First-principles data

Calculations on WFe2Cu2S5 in No. 63 with r2SCAN+rVV10 yield a formation energy of -0.36 eV/atom.

Calculations on IrSe2 in No. 58 with r2SCAN+rVV10 yield a theoretical bandgap of 0.00 eV. In experiments on IrSe2 (Pnma), the optical gap is 1.0 eV (300 K, direct, approximate).

Calculations on Tc8Mn3Cu3Ca2O24 in No. 200 with r2SCAN+U yield a V/N of 10.8 A^3/atom.

With r2SCAN+U, we obtain for Cr2Si5O12 in No. 65 a V/N of 17.0 A^3/atom.

Calculations on CdCu3SbS5 in No. 62 with r2SCAN+rVV10 yield a density ρ of 4.88 g/cm3, an energy relative to competing phases of 58 meV/atom, an E_coh of 3.55 eV/atom and a N(EF) of 0.43 per eV per atom.

With r2SCAN+U, we obtain for Ti2Si2O7 in No. 12 a maximum local moment m_max of 0.73 μ_B, a magnetization of 0.00 T and an energy gain of the FM state over the most stable alternative spin configuration of -10 meV per magnetic atom.

With HSE06 hybrid DFT, we obtain for BP in No. 186 a theoretical minimum direct energy gap of 3.78 eV. As measured, BP (F-43m) has a smallest direct gap of 4.25 eV (film, photo- and electroreflectance).

With r2SCAN+U, we obtain for Ti2Zn2O5 in No. 31 a net spin moment of 0.00 Bohr magnetons per atom.